Simulation summary

PET-OMat-S (machine-learned potential) run on orthorhombic MgW (Cmmm), biaxially strained by -2% in the (010) plane (remark: without LO-TO splitting) finished: highest optical phonon frequency at Γ = 319 cm-1
PET-OMat-S (machine-learned potential) run on Na4Ca2CS2 (P4/mmm) (remark: without LO-TO splitting) finished: highest optical phonon frequency at Γ = 351 cm-1
MACE-MPA-0 (machine-learned potential) run on tetragonal Pb2BiNbO6 (P4/mmm) (remark: without LO-TO splitting) finished: highest optical phonon frequency at Γ = 690 cm-1
MACE-MPA-0+D3(BJ) (machine-learned potential) run on tetragonal Gd2O2Se (I4/mmm), keeping the Gd2O2Te lattice (remark: without LO-TO splitting) finished: highest optical phonon frequency at Γ = 487 cm-1
PBE+D3(BJ) run on demicheleite-(Br) (BiSBr), biaxially strained by -1.5% in the (100) plane (remark: without LO-TO splitting) finished: highest optical phonon frequency at Γ = 288 cm-1; vs experiment: unstrained BiSBr (Pnma): highest zone-centre phonon 286.7 cm⁻¹ (Raman spectroscopy)
DFT (PBEsol) run on rhombohedral YAlO3 (R32), -3% strain along [0001], no Poisson relaxation (remark: without LO-TO splitting) finished: highest optical phonon frequency at Γ = 721 cm-1
DFT (PBE) run on CuBr-V, at 6 GPa (remark: without LO-TO splitting) finished: highest optical phonon frequency at Γ = 224 cm-1; vs experiment: CuBr (F-43m) at ambient pressure: highest zone-centre phonon 138 cm⁻¹ (single crystal, 80 K, Raman)
DFT (PBEsol) run on tetragonal LaIrSi3 (I4mm), biaxially strained by -2.25% in the (110) plane (remark: without LO-TO splitting) finished: highest optical phonon frequency at Γ = 407 cm-1
MACE-MPA-0 (machine-learned potential) run on rhombohedral MgHgSe2 (R3m), biaxially strained by -1.6% in the (0001) plane (remark: without LO-TO splitting) finished: highest optical phonon frequency at Γ = 267 cm-1
MACE-MPA-0 (machine-learned potential) run on ZrS2, 2D sheet, biaxial in-plane strain ε = +1% (remark: without LO-TO splitting) finished: highest optical phonon frequency at Γ = 306 cm-1
DFT (PBEsol) run on rhombohedral Ag3SCl (R3) (remark: without LO-TO splitting) finished: highest optical phonon frequency at Γ = 278 cm-1
DFT (PBEsol) run on rhombohedral MgGeN2 (R-3m) (remark: without LO-TO splitting) finished: highest optical phonon frequency at Γ = 670 cm-1